Formula	Space group	Case	Theory	Remark	Result	measured
orthorhombic HfCr$_2$N	Immm, #71	-	PET-OMat-S (machine-learned potential)	-	bulk modulus 140 GPa	-
monoclinic Pb$_2$YNbO$_6$	C2/m, #12	ε$_{biax}$ = +2.4% in the (001) plane, all other strains zero	hybrid DFT (HSE06)	doubtful: two programs disagree under PBEsol	energy relative to the unstrained cell 15.10 meV/atom	-
NbPt3S8	C2/m	-	r2SCAN+rVV10	-	density 6.648 g/cm³; mean distance to the nearest neighbour 2.406 Å; lattice constant a 22.55 Å; lattice constant b 3.527 Å; lattice constant c 6.094 Å; β of the conventional cell 105.5 °	-
ReMoVSe5Te	Cm	+1.8% shear strain between [010] and [100]	HSE06+D3	doubtful: the k-points may have missed a band edge, or a crossing of bands	theoretical band gap 1.23 eV	-
tetragonal Au$_4$Cu	I4/mmm, #139	-	vdW-DF3-opt1	-	density of states within about 0.2 eV of the Fermi level 0.299 states/eV per atom	-
tetragonal FeAu$_9$Zn$_2$	P4/mmm, #123	-	DFT (PBEsol)	-	volume 16.4 Å³ per atom	-
stannite-type Cu$_2$ZnGeSe$_4$	-	biaxial ε$_∥$ = +0.75%, (110) plane	DFT (r2SCAN)	-	volume 22.0 Å³ per atom	unstrained Cu2ZnGeSe4 (I-42m): volume = 21.73 Å³/atom (diffraction)
NiAs-type NbS	-	uniaxial strain ε = -1.5% along [11-20]	DFT (r2SCAN)	-	density of states within about 0.2 eV of the Fermi level 0.654 states/eV per atom; mean Fermi velocity 5.373 10⁵ m/s; energy relative to the unstrained cell 1.733 meV/atom; uniaxial stress, positive in tension -2.437 GPa	-
Ni4AgSe8	F-43m	-	DFT (r2SCAN)	-	lattice constant a 10.18 Å; density 6.145 g/cm³; mean distance to the nearest neighbour 2.406 Å; shortest distance from Ag to its first shell of neighbours 2.502 Å; longest distance from Ag to its first shell of neighbours 2.502 Å	-
cubic PbMoF$_6$	Fm-3m, #225	-	PET-OMat-S (machine-learned potential)	without LO-TO splitting	highest zone-center phonon frequency 570 cm⁻¹	-
orthorhombic PdSiS	Pca2$_1$, #29	-	SOGGA	-	formation energy -0.62 eV per atom	-
monoclinic C$_6$H$_{10}$S$_6$	C2, #5	6 GPa	r2SCAN+D3(BJ)	-	theoretical smallest direct gap 1.780 eV	-
Ti3SbTe6	R-3	-	DFT (r2SCAN)	-	density 5.807 g/cm³; mean distance to the nearest neighbour 2.813 Å; lattice constant a 6.728 Å; lattice constant c 22.56 Å; mean distance from the Sb site to its 6 nearest neighbours 3.091 Å	-
monoclinic AlBr$_2$I	C2/m, #12	-	rev-vdW-DF2	doubtful	hole mass (harmonic mean over directions) 1.518 m_e	-
monoclinic Mn$_2$CoS$_2$O$_4$	Cm, #8	uniaxial strain ε = +0.8% along [010]	r2SCAN+rVV10	-	net magnetic moment 0.73 μB per atom	-
monoclinic Ag$_2$HgSiS$_3$Te	Cm, #8	biaxial ε$_∥$ = -2%, (010) plane	DFT (r2SCAN)	-	energy relative to the unstrained cell 5.174 meV/atom; mean in-plane stress, positive in tension -1.655 GPa	-